{"compound": "Ca2Pt2Cd", "space_group": "#71", "method": "r²SCAN", "formation enthalpy [eV per atom]": -0.90}
{"compound": "TlGaF4", "space_group": "Cmcm", "method": "r2SCAN+rVV10", "formation enthalpy [eV per atom]": -2.66}
{"compound": "AlTe2", "space_group": "R-3m", "method": "r2SCAN+rVV10", "formation enthalpy [eV per atom]": -0.27}
{"compound": "MgAl2Te4", "space_group": "#160", "method": "vdW-DF3-opt2", "formation enthalpy [eV per atom]": -0.48}
{"compound": "KSrYF6", "space_group": "P-6", "method": "r²SCAN", "formation enthalpy [eV per atom]": -4.09}
{"compound": "Ca2Ag3TaO6", "space_group": "#12", "method": "r²SCAN", "formation enthalpy [eV per atom]": -2.15}
{"compound": "pure-silica chabazite (SiO2)", "space_group": "#166", "method": "r²SCAN", "formation enthalpy [eV per atom]": -3.00, "expt.": "SiO2 (alpha, P3121): formation enthalpy = -910.94 kJ/mol (298 K)"}
{"compound": "RbIr2P2", "space_group": "#139", "method": "r2SCAN+rVV10", "formation enthalpy [eV per atom]": -0.72}
{"compound": "Rh2Ir2Be3", "space_group": "#139", "method": "r²SCAN", "formation enthalpy [eV per atom]": -0.50}
{"compound": "AlGeSe", "space_group": "#164", "method": "r2SCAN+D4", "formation enthalpy [eV per atom]": -0.58}
{"compound": "CsCl-type ScPd", "method": "r2SCAN+rVV10", "formation enthalpy [eV per atom]": -0.90, "expt.": "formation enthalpy = -178 kJ/mol (give or take 0.023, by direct synthesis calorimetry)"}
{"compound": "CdSc2O4", "space_group": "#227", "method": "LDA", "formation enthalpy [eV per atom]": -3.16}
{"compound": "Tl2CuAlS3", "space_group": "Cm", "method": "r2SCAN+rVV10", "formation enthalpy [eV per atom]": -0.68}
{"compound": "Tl2ZnI4", "space_group": "P21/m", "method": "r2SCAN+rVV10", "formation enthalpy [eV per atom]": -0.71}
{"compound": "SrTiRh", "space_group": "#129", "method": "r²SCAN", "formation enthalpy [eV per atom]": -0.46}
{"compound": "PbHfO4", "space_group": "I41/a", "method": "r2SCAN+rVV10", "formation enthalpy [eV per atom]": -2.40}
{"compound": "SrAc3", "space_group": "Pm-3m", "method": "GGA-PBE", "formation enthalpy [eV per atom]": 0.05}
{"compound": "HoSe3", "space_group": "#63", "method": "vdW-DF-cx", "formation enthalpy [eV per atom]": -1.27}
{"compound": "Ac3Th6C7", "space_group": "#164", "method": "r2SCAN+rVV10", "formation enthalpy [eV per atom]": -0.31}
{"compound": "Pb3(AsO4)Br3", "space_group": "#160", "method": "HSE06+D3", "formation enthalpy [eV per atom]": -1.17}
{"compound": "NpAs2", "space_group": "#129", "method": "r²SCAN", "formation enthalpy [eV per atom]": -0.93}
{"compound": "EuCo2Al9", "space_group": "#191", "method": "r²SCAN", "formation enthalpy [eV per atom]": -0.40}
{"compound": "Pb7PtI16", "space_group": "P-1", "method": "rev-vdW-DF2", "formation enthalpy [eV per atom]": -0.54}
{"compound": "Al2SeS", "space_group": "#160", "method": "rev-vdW-DF2", "formation enthalpy [eV per atom]": -0.83}
{"compound": "Tl2Cu2SiO4", "space_group": "C2/c", "method": "r2SCAN+rVV10", "formation enthalpy [eV per atom]": -1.41}
{"compound": "YPd3H", "space_group": "Pm-3m", "method": "r2SCAN+rVV10", "formation enthalpy [eV per atom]": -0.71}
{"compound": "Sr2Be2TiO6", "space_group": "#166", "method": "r²SCAN", "formation enthalpy [eV per atom]": -3.12}
{"compound": "Re2Pd2Ag", "space_group": "#164", "method": "BEEF-vdW", "formation enthalpy [eV per atom]": 0.00}
{"compound": "ZnCN2", "space_group": "#122", "method": "r²SCAN", "formation enthalpy [eV per atom]": -0.15}
{"compound": "LuCoGe3", "space_group": "#65", "method": "r²SCAN", "formation enthalpy [eV per atom]": -0.43}
{"compound": "Pd3TlH", "space_group": "#221", "method": "r²SCAN", "formation enthalpy [eV per atom]": -0.28}
{"compound": "CeCoSi", "space_group": "P4/nmm", "method": "GGA-PBE", "formation enthalpy [eV per atom]": -0.66}